Calculated properties

A (110)-oriented surface of ZB gallium arsenide (16.1 Å thick) was studied in vdW-DF-C09, where its electron affinity χ equals 4.05 eV. When the (110) surface of GaAs (F-43m) is measured, the electron affinity is 4.07 eV (single crystal, (110) face, photoelectric threshold minus gap).

A (11-20)-oriented surface of magnesium silicon nitride (MgSiN$_2$) (R-3m, rhombohedral) (8.5 Å thick) was studied in r2SCAN+rVV10, where its theoretical band gap equals 2.87 eV. Experiment gives bulk MgSiN2 (wurtzite-type superstructure, orthorhombic, Pna21) a band gap of 5.6 eV (powder, X-ray absorption and emission spectroscopy).

ScVGe4 (F222) was studied in MACE-MPA-0 (machine-learned potential) (remark: without LO-TO splitting), where its ω$_{max}$(Γ) equals 298 1/cm.

A neutral P vacancy defect in AlGaPSb (P3m1, trigonal) (36-atom supercell, elemental reference states) was studied in PBE (remark: doubtful: it includes the strain energy of another functional's geometry), where its formation energy equals 1.85 eV.

Within PBEsol, a (010)-oriented surface of Hf$_3$P$_2$ (hafnium phosphide) (Pnma, orthorhombic) (3.6 Å thick) is found to have a vacuum work function of 3.51 eV.

Substitutional O on the F site in cubic perovskite cesium cadmium fluoride (4.17% O-doped) was studied in PBEsol, where its M$_{tot}$ per cell equals 1 Bohr magnetons and its highest spin moment of any atom equals 0.765 Bohr magnetons.

ZrMoN2 (P-6m2) was studied in PET-OMAD-S (machine-learned potential), where its bulk modulus B$_0$ equals 282 GPa.

In$_5$Al$_2$GaTe$_8$ (indium aluminum gallium telluride) (C2, monoclinic) was studied in r²SCAN, where its mean atomic volume equals 32.2 Å³ per atom.

SnGe$_4$Si (Imm2, orthorhombic) was studied in HSE06, where its theoretical minimum direct band gap equals 0.630 eV.

A 2D sheet of In$_2$SeS (P6$_3$mc, hexagonal) (1 layer thick) was studied in HSE06@PBE (remark: doubtful), where its electron affinity χ equals 4.10 eV.

parascandolaite (potassium magnesium fluoride) was studied in PBE+D3, where its mean atomic volume equals 13.2 Å³ per atom. As measured, it has a volume of 12.67 Å³/atom (diffraction).

A sheet of β-InSe (P63/mmc) (2 layers) was studied in PBE+D3(BJ) (remark: doubtful), where its harmonic mean of the directional hole effective masses equals 2.389 m₀.